- MnCo4Ga in Cmmm: r²SCAN total magnetic moment per atom 1.73 Bohr magnetons per atom
- Cs4Au2O in I-42m: a fit to the RPA's screening (on r2SCAN's bands) range-separation parameter of the model dielectric function 1.12 Å⁻¹
- KCoO2 in P4/nmm: GGA-PBE mean atomic volume 14.7 Å³ per atom [expt.: volume 14.36 Å³/atom (diffraction)]
- Pb2CdF6 in P-62m: PBE0 calculated smallest direct gap 4.97 eV, density ρ 8.30 g/cm^3, energy relative to the most stable decomposition products 56 meV per atom
- Mg3Ag8Ga5 in Pm-3m: r²SCAN density ρ 7.81 g/cm^3, energy relative to the most stable decomposition products 44 meV per atom, cohesive energy 2.69 eV atom⁻¹, DOS(EF) 0.21 per eV per atom
- tetragonal BiOCl: HSE calculated smallest direct gap 4.07 eV [expt.: smallest direct gap 3.5 eV (298 K, optical absorption)]
- YRe4Al8 in I4/mmm: r²SCAN total magnetic moment per atom 0.00 Bohr magnetons per atom
- CeB3C3 in Pm-3n: r²SCAN density ρ 5.93 g/cm^3, energy relative to the most stable decomposition products 303 meV per atom, cohesive energy 6.60 eV atom⁻¹